Simulation summary

## Al$_{4}$P$_{3}$As (space group R3m)
hybrid DFT (HSE06) results
calculated band gap: 2.0 eV

## FePdSb (space group P4/nmm), all spins aligned parallel
hybrid DFT (HSE06) results
calculated band gap: 0.0 eV

## KScSe$_{2}$ (space group P4/mbm)
hybrid DFT (HSE06) results
calculated band gap: 1.8 eV

## SrMgZnF$_{6}$ (space group P312), (0001) plane strained biaxially by +1%
DSH results
calculated band gap: 11.9 eV

## UCu$_{2}$Si$_{2}$ (space group I4/mmm)
TASK results
calculated band gap: 0.0 eV
measured: band gap = 0 eV (a metal, no gap)

## Cs$_{2}$BaCd$_{2}$Se$_{4}$ (space group C2/m), cell parameters taken from Cs$_{2}$BaCd$_{2}$Te$_{4}$
DFT (r2SCAN) results
calculated band gap: 1.8 eV

## In$_{8}$As$_{7}$Sb (space group P$\bar{4}$m2), (001) plane strained biaxially by +1.2%
DFT (r2SCAN) results
calculated band gap: 0.0 eV

## KNCO (space group R3m)
GW (G0W0@PBE) results
calculated band gap: 7.5 eV

## Ga$_{4}$Al$_{3}$In$_{3}$P$_{4}$Sb$_{6}$ (space group Cm)
HSEsol results
calculated band gap: 0.6 eV

## PtInGa (space group P4/nmm)
hybrid DFT (HSE06) results
calculated band gap: 0.0 eV

## AgAlO2 (space group Pna21), -0.5% biaxial strain in the (001) plane
hybrid DFT (HSE06) results
calculated band gap: 2.4 eV
measured: unstrained AgAlO2 (Pna21): band gap = 2.83 eV

## Ag2ZnGeSe3Te (space group Cm)
DFT-PBEsol results
calculated band gap: 0.0 eV

## silicon monoselenide (space group P6$_{3}$mc)
hybrid DFT (HSE06) results
calculated band gap: 0.4 eV

## ZnGa$_{2}$AsPO$_{7}$ (space group R3)
sX-LDA results
calculated band gap: 3.6 eV

## Pb3Hg3S2Se4 (space group P-3m1)
OFR2 results
calculated band gap: 0.0 eV

## Al$_{2}$Zr$_{2}$Se$_{3}$S$_{3}$ (space group Pm)
r2SCAN+SOC results
calculated band gap: 0.0 eV

## SnSi$_{8}$C (space group R3m), -1.6% strain applied along the [11$\bar{2}$0] axis
HSEsol results
calculated band gap: 0.0 eV

## C$_{10}$H$_{10}$Br$_{2}$N$_{2}$ (space group P$\bar{1}$), at 2 GPa
DFT (LDA) results
calculated band gap: 0.9 eV

## ScBiO$_{4}$ (space group Cmmm), (010) plane strained biaxially by +1%
hybrid DFT (HSE06) results
remark: doubtful: two programs disagree under PBEsol
calculated band gap: 1.7 eV

## BaP$_{2}$O$_{4}$H$_{4}$ (space group Ccce), -0.5% strain applied along the [001] axis
HSE06+D3(BJ) results
calculated band gap: 6.6 eV

## Ca3Ta2O3Te4 (space group P63)
hybrid DFT (HSE06) results
calculated band gap: 0.0 eV

## CaAuBi (space group P6$_{3}$/mmc), at 4 GPa
DFT-PBEsol results
calculated band gap: 0.0 eV

## Zr$_{4}$SSe$_{6}$Te (space group P3m1)
HSE06+D3(BJ) results
calculated band gap: 0.0 eV

## CaCu$_{2}$SiSe$_{3}$Te (space group Amm2), Cm site ordering, fraction of unlike pairs = 41%
B1WC results
calculated band gap: 1.9 eV